Within HISS, the Fe3Al2B2 (110) surface (space group Cmmm, #65) (14.2 Å slab) is found to have a computed Eg of 0.00 eV.
Within HSEsol, an ultrathin sheet of PbFCl-type PbFI (1-layer-thick film) is found to have a computed Eg of 3.09 eV.
The (110) surface of NaTaN2 (space group I-42d) (3.8 Å film) was studied in r2SCAN+D3(BJ)-ATM, where its computed Eg equals 1.26 eV.
the La3Co2Ge4 (010) surface (space group C2/m, #12) (6.2 Å slab) was studied in HISS, where its computed Eg equals 0.00 eV.
Zr2ScRhCu2Al3 (space group Amm2, #38) was studied in vdW-DF3-opt1, where its computed Eg equals 0.00 eV.
Within HSE06, the (11-20) surface of SrAgBi (space group R-3m) (10.0 Å film) (remark: doubtful) is found to have a computed Eg of 0.29 eV.
Within PBEsol, VInGa3 (space group R-3m, #166) is found to have a computed Eg of 0.00 eV.
In the lab, bulk AgCl (Fm-3m) shows a band gap of 3.2 eV (indirect). Within HSE06, a (11-20) slab of AgCl (silver chloride) (space group R3m, #160) (4.2 Å slab) is found to have a computed Eg of 3.44 eV.
Within HSE06, the La6PS5 (010) surface (space group C2/m, #12) (12.4 Å slab) is found to have a computed Eg of 0.00 eV.
An ultrathin sheet of Ca2MnBr6 (space group C2/m, #12) (1-layer-thick film) was studied in LDA, where its computed Eg equals 1.89 eV.
The (010) surface of Ba3Al4 (space group Immm) (12.7 Å film) was studied in HISS, where its computed Eg equals 0.00 eV.
As measured, bulk LiAlSe2 (Pna21) has a band gap of 3.6 eV (powder, optical band gap). The (010) surface of LiAlSe2 (space group Pna21) (16.5 Å film) was studied in HSE06, where its computed Eg equals 4.01 eV.
A (010) slab of BaZnO2 (barium zincate) (space group Pna2_1, #33) (7.3 Å slab) was studied in HSE06, where its computed Eg equals 3.50 eV.
CaLa (space group P4/nmm, #129) was studied in mBEEF, where its computed Eg equals 0.00 eV.
An ultrathin sheet of TeP2O6F2 (space group P-3, #147) (2-layer slab) was studied in HSE06+D3, where its computed Eg equals 5.27 eV.
Within AM05, the Sc6RuCo (100) surface (space group I4/mmm, #139) (11.1 Å slab) is found to have a computed Eg of 0.00 eV.
Experimentally, bulk ZrSi (B27, Pnma) has a band gap of 0 eV (metallic, no gap). the CrB-type zirconium monosilicide (100) surface (9.3 Å slab) was studied in AM05, where its computed Eg equals 0.00 eV.
Pd3AgO6 (space group Cmmm, #65) was studied in r2SCAN, where its computed Eg equals 0.00 eV.
VWSn (space group I4/mmm) was studied in PBEsol+DMFT, where its computed Eg equals 0.00 eV.
Within HSE06, a (10-10)-oriented slab of TaCrGe (slab thickness of about 12 Å, indexed in the ordered cell, Ta atoms nearest the surface replaced with Zr) is found to have a computed Eg of 0.00 eV.
Within r2SCAN, the KIrSe2 (11-20) surface (space group R-3m, #166) (9.7 Å slab) is found to have a computed Eg of 0.41 eV.
Within PBEsol, the AgCd2AlSe4 (100) surface (space group I-42m, #121) (9.0 Å slab) is found to have a computed Eg of 1.12 eV.
Within LDA, PdTa2S4Se2 (space group C2/m) is found to have a computed Eg of 0.00 eV.
Within rVV10, an ultrathin sheet of SnGeSb4Te8 (space group Pm, #6) (1-layer-thick film) is found to have a computed Eg of 0.17 eV.